First-principles data

DFT-LDA gives perovskite-type BaTiO₃ in which calcium replaces 7 of the barium atoms in 8 formula units (one quasi-random atomic arrangement, vanishing stress tensor, symmetry Pm, pseudo-cubic axes a, b, c from shortest to longest) (remark: not checked against measurements) a lattice constant a of 3.786 Å, a lattice constant b of 3.806 Å, a lattice constant c of 3.829 Å, a volume per formula unit of 55.19 Å³, a mean bond angle at the anions that join octahedra of 156.2 degrees and a largest deviation of a cell angle from 90° of 0.1 degrees.

r²SCAN+rVV10 gives GaN, layered hexagonal, buckling suppressed by constraint, Ge dopant on 18.8% and compensating V_cation on 6.25% of cation sites (0 GPa, Ga₃₆Ge₉N₄₈ quasirandom supercell, single configuration) (remark: not checked against measurements) a lattice constant a of 3.280 Å and a lattice constant c of 4.696 Å.

RPBE predicts that D022 Al3V (I4/mmm) (D022 structure) has a lattice constant a of 3.7957 Å and a lattice constant c of 8.3654 Å. In the lab, Al3V (I4/mmm) shows a = 3.777, c = 8.324 Å (powder X-ray diffraction).

r²SCAN+rVV10 predicts that r-TiO₂ (rutile phase) ((110) thin film, 0% in-plane biaxial strain, P42/mnm structure, parent rutile axes a ≤ b) (remark: not checked against measurements) has a lattice constant a of 4.584 Å, a lattice constant b of 4.584 Å, a lattice constant c of 2.951 Å and a volume per formula unit of 31.00 Å³.

RPBE predicts that CaCu5-type Cu₅Y has a lattice constant a of 5.1052 Å and a lattice constant c of 4.1388 Å. In experiments on it, a = 5.005, c = 4.097 Å (diffraction).

r²SCAN predicts that layered hexagonal phase of Al₀.₆₇Sc₀.₃₃N with an yttrium cation fraction of 8.33%, constrained to stay flat (0 GPa, Al₂₈Sc₁₆Y₄N₄₈ quasirandom supercell, single configuration) (remark: not checked against measurements) has a lattice constant a of 3.492 Å and a lattice constant c of 4.384 Å.

r²SCAN+rVV10 gives B1-phase AlN with Yb occupying 4.17% of cation sites (0 GPa, Al₄₆Yb₂N₄₈ quasirandom supercell, single configuration) (remark: not checked against measurements) a lattice constant a of 4.078 Å.

r²SCAN+rVV10 gives perovskite SrTiO₃ with 2 Nd substituting for Sr and 1 Sr vacancy per 4 formula units (zero-stress geometry with Cm symmetry, lowest-energy atomic arrangement found, axes chosen so that apc ≤ bpc ≤ cpc) (remark: not checked against measurements) a lattice constant a of 3.821 Å, a lattice constant b of 3.867 Å, a lattice constant c of 3.873 Å, a volume per formula unit of 57.24 Å³, a mean bond angle at the anions that join octahedra of 162.4 degrees and a largest deviation of a cell angle from 90° of 0.1 degrees.

r²SCAN+rVV10 gives polar Pca2₁ ZrO₂ with cation-site fractions of 6.25% Sr and 6.25% Mo (0 GPa, Zr₂₈Sr₂Mo₂O₆₄ quasirandom supercell, single configuration) (remark: not checked against measurements) a lattice constant a of 5.291 Å, a lattice constant b of 5.092 Å and a lattice constant c of 5.116 Å.

DFT-LDA gives layered hexagonal phase of AlN with an indium cation fraction of 8.33%, constrained to stay flat (film constrained in plane to the (0001) net of the wurtzite phase, equibiaxial strain +2%, alloy modeled by one Al₄₄In₄N₄₈ SQS) (remark: not checked against measurements) a lattice constant a of 3.184 Å and a lattice constant c of 4.370 Å.

r²SCAN gives B1-phase GaN with Sc occupying 8.33% of cation sites (0 GPa, Ga₄₄Sc₄N₄₈ quasirandom supercell, single configuration) a lattice constant a of 4.245 Å.

GGA-PBEsol predicts that polar Pca2₁ ZrO₂ with cation-site fractions of 12.5% La and 12.5% Ta (0 GPa, Zr₂₄La₄Ta₄O₆₄ quasirandom supercell, single configuration) (remark: not checked against measurements; the polar phase is strongly distorted) has a lattice constant a of 5.341 Å, a lattice constant b of 5.113 Å and a lattice constant c of 5.161 Å.